DFT results

- La4Sn3GeO14 in R-3m: DFT (r2SCAN) atomic volume 13.6 Å³ per atom
- Sc4HfP5 in P63/mmc: DFT (r2SCAN) atomic volume 18.6 Å³ per atom
- Ca3 O4 Y1 in I4/mmm, no. 139: hybrid DFT (HSE06) atomic volume 13.7 Å³ per atom
- Ba3 Ga1 N3 in R-3c, no. 167: DFT (r2SCAN) atomic volume 22.8 Å³ per atom
- Cu2 S4 Si1 Sn1 in P3_1, no. 144: hybrid DFT (HSE06) atomic volume 20.4 Å³ per atom
- AgBi(CO3)2 in R3m: rev-vdW-DF2 atomic volume 12.0 Å³ per atom
- AlNbO3 in Pca21: DFT (r2SCAN) atomic volume 11.0 Å³ per atom
- Cr1 Fe1 Mn3 S5 in P3m1, no. 156: DFT (r2SCAN) atomic volume 16.4 Å³ per atom
- Al6 Mn2 Sb6 Te3 Zn1 in P31m, no. 157: r2SCAN+rVV10 atomic volume 29.4 Å³ per atom
- TeO2 in P-3m1: DFT (r2SCAN) atomic volume 15.6 Å³ per atom [expt.: TeO2 (P41212): volume 14.70 Å³/atom (diffraction)]
- Cd1 Mo3 O8 Zn1 in P6_3mc, no. 186: r2SCAN+U atomic volume 11.7 Å³ per atom
- CaDyTaWN4 in Pmma: DFT (r2SCAN) atomic volume 11.6 Å³ per atom